DFT results

Calculations on NaYIn2Br6 (space group #146) with r²SCAN yield a lattice constant a of 7.884 Å, a c of 19.28 Å, a crystallographic density D_x of 3.940 g/cm3, an average nearest-neighbor distance ⟨d_NN⟩ of 2.909 Å, a shortest Br–neighbor distance in the first coordination shell of 2.782 Å and a maximum first-shell bond length around bromine of 3.409 Å.
With r²SCAN, we obtain for Ag2Te2S (space group C2/m) a lattice constant a of 17.31 Å, a lattice parameter b of 4.355 Å, a c of 7.259 Å, a crystallographic density D_x of 6.106 g/cm3, an average nearest-neighbor distance ⟨d_NN⟩ of 2.561 Å and an interaxial angle β in the conventional cell of 90.62 degrees.
With r²SCAN, we obtain for NaCdPS4 (space group #82) a lattice constant a of 6.428 Å, a c of 9.032 Å, a crystallographic density D_x of 2.622 g/cm3 and an average nearest-neighbor distance ⟨d_NN⟩ of 2.218 Å.
Calculations on MgPt2Si2 (space group #12) with r²SCAN yield a lattice constant a of 5.489 Å, a lattice parameter b of 6.850 Å, a c of 4.811 Å, a crystallographic density D_x of 9.487 g/cm3, an average nearest-neighbor distance ⟨d_NN⟩ of 2.501 Å and an interaxial angle β in the conventional cell of 114.4 degrees.
Calculations on B2 ScIr (space group #221) with PBEsol yield a lattice constant a of 3.191 Å, a crystallographic density D_x of 12.12 g/cm3, an average nearest-neighbor distance ⟨d_NN⟩ of 2.763 Å and a mean bond length at the Ir site for 8-fold coordination of 2.764 Å. In experiments on ScIr (Pm-3m), a = 3.205 Å (CsCl type).
With r²SCAN, we obtain for CsInBr2 (space group #15) a lattice constant a of 10.53 Å, a lattice parameter b of 9.538 Å, a c of 8.151 Å, a crystallographic density D_x of 3.998 g/cm3, an average nearest-neighbor distance ⟨d_NN⟩ of 3.100 Å and an interaxial angle β in the conventional cell of 124.2 degrees.
Calculations on ZrTi2Se6 (space group #148) with r²SCAN+D3(BJ) yield a lattice constant a of 6.283 Å, a c of 18.23 Å, a crystallographic density D_x of 5.283 g/cm3, an average nearest-neighbor distance ⟨d_NN⟩ of 2.573 Å, a shortest Se–neighbor distance in the first coordination shell of 2.562 Å and a maximum first-shell bond length around selenium of 2.663 Å.
Calculations on CBrN (space group #59) (at 8 GPa) with HSE06+D3 yield a lattice constant a of 3.457 Å, a lattice parameter b of 5.034 Å, a c of 5.527 Å, a crystallographic density D_x of 3.657 g/cm3, an average nearest-neighbor distance ⟨d_NN⟩ of 1.356 Å and a shortest N–neighbor distance in the first coordination shell of 1.154 Å. Experiment gives CBrN (Pmmn) at ambient pressure a density of 2.015 g/cm³ (293 K).
With r²SCAN, we obtain for CaMgC4 (space group #65) a lattice constant a of 5.534 Å, a lattice parameter b of 6.301 Å, a c of 5.205 Å, a crystallographic density D_x of 2.058 g/cm3 and an average nearest-neighbor distance ⟨d_NN⟩ of 1.610 Å.
With r²SCAN, we obtain for Sr2FeO2F2 (space group #139) (-1.2% uniaxial strain along [110]) a lattice constant a of 3.980 Å, a c of 12.92 Å, a crystallographic density D_x of 4.887 g/cm3, an average nearest-neighbor distance ⟨d_NN⟩ of 2.267 Å, a shortest F–neighbor distance in the first coordination shell of 2.474 Å and a maximum first-shell bond length around fluorine of 2.834 Å.
With r²SCAN, we obtain for Mg2ScSn (space group #123) (at 6 GPa) a lattice constant a of 4.247 Å, a c of 4.422 Å, a crystallographic density D_x of 4.420 g/cm3, an average nearest-neighbor distance ⟨d_NN⟩ of 3.003 Å, a shortest Mg–neighbor distance in the first coordination shell of 3.003 Å and a maximum first-shell bond length around magnesium of 3.065 Å.
With r²SCAN, we obtain for Ru (+1.5% uniaxial strain along [0001]) a lattice constant a of 2.693 Å, a c of 4.333 Å, a crystallographic density D_x of 12.34 g/cm3, an average nearest-neighbor distance ⟨d_NN⟩ of 2.666 Å, a shortest Ru–neighbor distance in the first coordination shell of 2.666 Å and a maximum first-shell bond length around ruthenium of 2.693 Å. Experiment gives unstrained Ru (P63/mmc) a = 2.705, c = 4.281 Å (powder, synchrotron X-ray diffraction) and a density of 12370 kg/m³ (293 K).
Calculations on MgCd4Hg3S8 (space group #156) with r²SCAN yield a lattice constant a of 4.158 Å, a c of 27.03 Å, a crystallographic density D_x of 5.465 g/cm3 and an average nearest-neighbor distance ⟨d_NN⟩ of 2.533 Å.
Calculations on Nb2VAu2 (space group #69) with r²SCAN yield a lattice constant a of 4.677 Å, a lattice parameter b of 4.678 Å, a c of 15.35 Å, a crystallographic density D_x of 12.48 g/cm3, an average nearest-neighbor distance ⟨d_NN⟩ of 2.778 Å and a mean bond length at the Au site for 14-fold coordination of 3.008 Å.
With r²SCAN, we obtain for Ag3Sb (space group Pmmn) (+2.25% biaxial strain in the (010) plane) a lattice constant a of 4.994 Å, a lattice parameter b of 5.856 Å, a c of 5.443 Å, a crystallographic density D_x of 9.291 g/cm3, an average nearest-neighbor distance ⟨d_NN⟩ of 2.917 Å and a shortest Ag–neighbor distance in the first coordination shell of 2.905 Å. Experiment gives Ag3Sb (Pmmn) a = 4.85, b = 5.99, c = 5.24 Å (diffraction, on the paper's own axes). Experiment gives unstrained Ag3Sb (dyscrasite, Pmm2) a density of 9.71 g/cm³ (measured specific gravity).
Calculations on LaRhGe3 (space group #42) with r²SCAN yield a lattice constant a of 6.273 Å, a lattice parameter b of 6.276 Å, a c of 10.08 Å, a crystallographic density D_x of 7.693 g/cm3, an average nearest-neighbor distance ⟨d_NN⟩ of 2.589 Å and a mean bond length at the Rh site for 5-fold coordination of 2.439 Å.